Computed values

GGA-PBE run on body-centered tetragonal In finished: average DOS within approximately ±0.2 eV of the Fermi level = 0.470 states/eV per atom, mean Fermi velocity ⟨vF⟩ = 14.32 10⁵ m/s, intraband plasma frequency ωp (isotropic average) = 10.04 eV, intraband plasma frequency ωp (E ∥ ab) = 10.13 eV, c-axis Drude plasma frequency = 9.857 eV, ⟨ρλ⟩ (orientational average) = 7.509 10⁻¹⁶ Ω m² [experiment: plasma energy 10.9 eV (unrestricted Drude plus two-Lorentz fit)]
WC run on NiB (Cmcm) finished: average DOS within approximately ±0.2 eV of the Fermi level = 0.284 states/eV per atom, mean Fermi velocity ⟨vF⟩ = 4.555 10⁵ m/s
GGA-PBEsol run on LiPt2 intermetallic (#227) finished: average DOS within approximately ±0.2 eV of the Fermi level = 0.367 states/eV per atom, intraband plasma frequency ωp (isotropic average) = 5.588 eV, ⟨ρλ⟩ (orientational average) = 12.52 10⁻¹⁶ Ω m²
LDA run on AgCd intermetallic (#221), +2.4% uniaxial deformation along [111] finished: average DOS within approximately ±0.2 eV of the Fermi level = 0.252 states/eV per atom, mean Fermi velocity ⟨vF⟩ = 15.42 10⁵ m/s, intraband plasma frequency ωp (isotropic average) = 9.436 eV, intraband plasma frequency ωp (E ∥ ab) = 9.414 eV, c-axis Drude plasma frequency = 9.480 eV, ⟨ρλ⟩ (orientational average) = 8.740 10⁻¹⁶ Ω m²
r2SCAN+rVV10 run on Pb (Fm-3m), at 4 GPa finished: average DOS within approximately ±0.2 eV of the Fermi level = 0.447 states/eV per atom, mean Fermi velocity ⟨vF⟩ = 15.79 10⁵ m/s
GGA-PBEsol run on MoGeSi (Fdd2) (remark: doubtful) finished: average DOS within approximately ±0.2 eV of the Fermi level = 0.253 states/eV per atom
GGA-PBE run on fluorite-type PtGa2 finished: average DOS within approximately ±0.2 eV of the Fermi level = 0.412 states/eV per atom, mean Fermi velocity ⟨vF⟩ = 9.890 10⁵ m/s
GGA-PBEsol run on lutetium gold germanide (LuAuGe) (#186), in the LaAuGe lattice finished: average DOS within approximately ±0.2 eV of the Fermi level = 0.296 states/eV per atom, intraband plasma frequency ωp (isotropic average) = 2.280 eV, intraband plasma frequency ωp (E ∥ ab) = 2.311 eV, c-axis Drude plasma frequency = 2.216 eV, ⟨ρλ⟩ (orientational average) = 37.10 10⁻¹⁶ Ω m², basal-plane ρλ = 39.17 10⁻¹⁶ Ω m²
r²SCAN run on RuCu intermetallic (#187), in the RuIr lattice finished: average DOS within approximately ±0.2 eV of the Fermi level = 1.362 states/eV per atom, mean Fermi velocity ⟨vF⟩ = 3.399 10⁵ m/s
WC run on hexagonal NiSb, uniaxial strain ∥ [0001]: +3%, transverse dimensions constant finished: average DOS within approximately ±0.2 eV of the Fermi level = 0.499 states/eV per atom, mean Fermi velocity ⟨vF⟩ = 6.306 10⁵ m/s
r²SCAN run on TiRhCoAl intermetallic (#99) finished: average DOS within approximately ±0.2 eV of the Fermi level = 0.598 states/eV per atom, mean Fermi velocity ⟨vF⟩ = 2.858 10⁵ m/s
GGA-PBEsol run on ZrAgCuAl intermetallic (#99), in the TiAgCuAl lattice finished: average DOS within approximately ±0.2 eV of the Fermi level = 0.612 states/eV per atom, mean Fermi velocity ⟨vF⟩ = 4.639 10⁵ m/s, intraband plasma frequency ωp (isotropic average) = 5.558 eV, intraband plasma frequency ωp (E ∥ ab) = 6.062 eV, c-axis Drude plasma frequency = 4.379 eV, ⟨ρλ⟩ (orientational average) = 9.105 10⁻¹⁶ Ω m²
r²SCAN run on NbPt (P63/mmc) finished: average DOS within approximately ±0.2 eV of the Fermi level = 0.909 states/eV per atom, mean Fermi velocity ⟨vF⟩ = 3.826 10⁵ m/s, intraband plasma frequency ωp (isotropic average) = 4.752 eV, intraband plasma frequency ωp (E ∥ ab) = 4.758 eV, c-axis Drude plasma frequency = 4.742 eV, ⟨ρλ⟩ (orientational average) = 9.431 10⁻¹⁶ Ω m²
LDA run on rutile-type IrO2, at 6 gigapascals finished: average DOS within approximately ±0.2 eV of the Fermi level = 0.441 states/eV per atom
GGA-PBEsol run on B1 ScAs finished: average DOS within approximately ±0.2 eV of the Fermi level = 0.138 states/eV per atom, intraband plasma frequency ωp (isotropic average) = 3.136 eV, ⟨ρλ⟩ (orientational average) = 36.91 10⁻¹⁶ Ω m²
LDA run on Ti2CSn MAX phase (#194), -2% uniaxial deformation along [0001] finished: average DOS within approximately ±0.2 eV of the Fermi level = 0.433 states/eV per atom, strain-induced change in total energy = 4.825 meV atom⁻¹, σ (uniaxial, tension positive) = -5.306 GPa
GGA-PBE run on Ti4Al2CN (#164) finished: average DOS within approximately ±0.2 eV of the Fermi level = 0.453 states/eV per atom
r2SCAN+D3(BJ) run on sodium germanide (NaGe2) (#164) finished: average DOS within approximately ±0.2 eV of the Fermi level = 0.411 states/eV per atom, mean Fermi velocity ⟨vF⟩ = 5.152 10⁵ m/s
GGA-PBE run on bcc Na, sheared by +4.5% between the [110] and [001] axes finished: average DOS within approximately ±0.2 eV of the Fermi level = 0.458 states/eV per atom, mean Fermi velocity ⟨vF⟩ = 10.72 10⁵ m/s, intraband plasma frequency ωp (isotropic average) = 6.052 eV, ⟨ρλ⟩ (orientational average) = 13.92 10⁻¹⁶ Ω m², strain-induced change in total energy = 0.942 meV atom⁻¹, tangential stress = 0.237 GPa [experiment: unstrained Na (Im-3m): plasma energy 5.91 eV (from optical plasma edge, core polarisation neglected)]
PW91 run on AgSn2 intermetallic (#225) (remark: doubtful) finished: average DOS within approximately ±0.2 eV of the Fermi level = 0.572 states/eV per atom, mean Fermi velocity ⟨vF⟩ = 9.923 10⁵ m/s
LDA run on NbO (Pm-3m) finished: average DOS within approximately ±0.2 eV of the Fermi level = 0.371 states/eV per atom
LDA run on shandite Ni3Sn2S2, -1.2% uniaxial deformation along [0001] finished: average DOS within approximately ±0.2 eV of the Fermi level = 0.485 states/eV per atom, strain-induced change in total energy = 1.031 meV atom⁻¹, σ (uniaxial, tension positive) = -1.944 GPa
GGA-PBEsol run on Ti2RuCu intermetallic (#99) finished: average DOS within approximately ±0.2 eV of the Fermi level = 0.923 states/eV per atom, mean Fermi velocity ⟨vF⟩ = 2.746 10⁵ m/s, Hill shear modulus = 71.49 GPa, VRH Young's modulus = 188.1 GPa, c11 = 236.7 GPa, c12 = 135.0 GPa
PW91 run on TiTaNb2C4 (I-4m2) finished: average DOS within approximately ±0.2 eV of the Fermi level = 0.330 states/eV per atom